- InAl3P2As2 [P-4m2], -1% uniaxial strain along [110]: r2SCAN (remark: without LO-TO splitting) highest Γ-point phonon frequency 430 1/cm
- MgLa2TiO6 [C2/m]: r2SCAN+D3(BJ) (remark: without LO-TO splitting) highest Γ-point phonon frequency 738 1/cm [measured: MgLa2TiO6 (P21/c): highest zone-centre phonon 722.2 cm⁻¹ (powder, Raman)]
- VPd [Pmma], [100] axis strained uniaxially by -0.75%: r2SCAN (remark: without LO-TO splitting) highest Γ-point phonon frequency 240 1/cm
- Zn4SSe3 [P3m1], at 1.5 GPa: PBEsol (remark: without LO-TO splitting) highest Γ-point phonon frequency 322 1/cm
- Hg2Zn3Se4Te [R3m], +0.5% biaxial strain in the (0001) plane: r2SCAN (remark: without LO-TO splitting) highest Γ-point phonon frequency 228 1/cm
- rutile VO2 [P42/mnm], +1.5% biaxial strain in the (110) plane, other dimensions held: HSE06 (remark: doubtful: the result may have an error that comes from the set-up or the analysis; without LO-TO splitting) highest Γ-point phonon frequency 766 1/cm [measured: unstrained VO2 (low-temperature phase, P21/c): highest zone-centre phonon 710 cm⁻¹ (infrared-active, E perpendicular to a_m, infrared spectroscopy)]
- Au4Si [I-42m], [110] axis strained uniaxially by -3%: HSE06 (remark: without LO-TO splitting) highest Γ-point phonon frequency 321 1/cm
- W2Nb [Cmmm]: HSE06 (remark: without LO-TO splitting) highest Γ-point phonon frequency 259 1/cm
- ordered Hg0.25Zn0.75Se0.25Te0.75 [R3m], under an applied pressure of 3 GPa: PET-MAD-S 1.6 (machine-learned potential) (remark: without LO-TO splitting) highest Γ-point phonon frequency 228 1/cm
- PbSnSe2 [R3m]: revPBE0 (remark: without LO-TO splitting) highest Γ-point phonon frequency 171 1/cm
- Al5As2Sb3 [R3m]: r2SCAN (remark: without LO-TO splitting) highest Γ-point phonon frequency 366 1/cm
- Be3CdSeTe3 [R3m], on the lattice of Be3ZnSeTe3: PBEsol (remark: without LO-TO splitting) highest Γ-point phonon frequency 570 1/cm
- AgMn2InTe4 [I-42m], (001) biaxial strain, ε∥ = +1.5%, ε⊥ = 0: r2SCAN (remark: without LO-TO splitting) highest Γ-point phonon frequency 178 1/cm
- MoSi2-type Au2Al, biaxially strained by -1% in the (001) plane: PBEsol+SOC (remark: without LO-TO splitting) highest Γ-point phonon frequency 212 1/cm
- IrAl5 [Pmmm], biaxially strained by +1.6% in the (010) plane: HSE06 (remark: without LO-TO splitting) highest Γ-point phonon frequency 399 1/cm
- ordered TiSnTe1.5S0.5Se2 [P1], +1.2% [010]/[001] shear strain: HSE06 (remark: without LO-TO splitting) highest Γ-point phonon frequency 412 1/cm
- Zn2SeTe [P3m1]: Stillinger-Weber (force field) (remark: without LO-TO splitting) highest Γ-point phonon frequency 319 1/cm
- Sr2N2Cl [C2/c], biaxially strained by -2% in the (001) plane: MACE-MPA-0 (machine-learned potential) (remark: without LO-TO splitting) highest Γ-point phonon frequency 1279 1/cm
- HfPd2Cu [P4/mmm]: PET-OMAD-S (machine-learned potential) (remark: without LO-TO splitting) highest Γ-point phonon frequency 194 1/cm
- CuPt-ordered Ga0.5Al0.5As: r2SCAN (remark: without LO-TO splitting) highest Γ-point phonon frequency 364 1/cm
- Ca4NSbTe [Cmcm]: PBEsol (remark: without LO-TO splitting) highest Γ-point phonon frequency 456 1/cm
- Li2MgSnTe4 [P2/m]: PET-OMat-S (machine-learned potential) (remark: without LO-TO splitting) highest Γ-point phonon frequency 231 1/cm
- TiPtCuIn [F-43m], on the lattice of TiNiCuIn: PBEsol (remark: without LO-TO splitting) highest Γ-point phonon frequency 246 1/cm
- Ba2IrAuN [P4/mmm]: SevenNet-0 (machine-learned potential) (remark: without LO-TO splitting) highest Γ-point phonon frequency 781 1/cm
- CsBeSb [P-6m2]: AM05 (remark: without LO-TO splitting) highest Γ-point phonon frequency 480 1/cm
- Y2AgSn [Fm-3m]: PET-OMAD-S (machine-learned potential) (remark: without LO-TO splitting) highest Γ-point phonon frequency 153 1/cm
- LaCuAs [P63/mmc], cell parameters taken from LaAgAs: r2SCAN (remark: without LO-TO splitting) highest Γ-point phonon frequency 144 1/cm
- thortveitite-type In2Si2O7, [010] axis strained uniaxially by -1.6%: PBEsol (remark: without LO-TO splitting) highest Γ-point phonon frequency 1118 1/cm [measured: unstrained In2Si2O7 (C2/m): highest zone-centre phonon 1175 cm⁻¹ (infrared spectroscopy)]
- Cu2ThSb2 [P-3m1]: LDA (remark: without LO-TO splitting) highest Γ-point phonon frequency 225 1/cm
- TaSi3CGe3 [R3m]: PBEsol (remark: without LO-TO splitting) highest Γ-point phonon frequency 625 1/cm
- Ca2Al2Se5 [P-3m1]: r2SCAN+D3(BJ) (remark: without LO-TO splitting) highest Γ-point phonon frequency 476 1/cm
- Co4Ga3Ge [P4/mmm], +1% [110] uniaxial strain, lateral dimensions fixed: PBEsol (remark: without LO-TO splitting) highest Γ-point phonon frequency 242 1/cm